Simulation summary

formula, space group, case, observed, functional, remark, result
tetragonal Cd2Al5, I4/mmm, "Ag_Cd center, substitution level 1/10", -, DFT (LDA), doubtful: it includes the strain energy of another functional's geometry, substitution energy -0.34 eV
W3MoSe8, Imm2, "neutral Se vacancy (site 4 of 4), 24-atom cell, from the pure elements", -, rVV10, -, defect formation energy 2.86 eV
theta-Al2O3, C2/m, "(001) surface, 21.9 Å film", "bulk Al2O3 (α (corundum), R-3c): band gap 9.0 eV (approximate value)", PBE0@PBE, -, calculated smallest direct gap 5.368 eV
TiO2, P42/nmc, -, TiO2 (P42/mnm): volume 10.41 Å³/atom (diffraction), DFT (r2SCAN), -, volume 9.8 Å³ per atom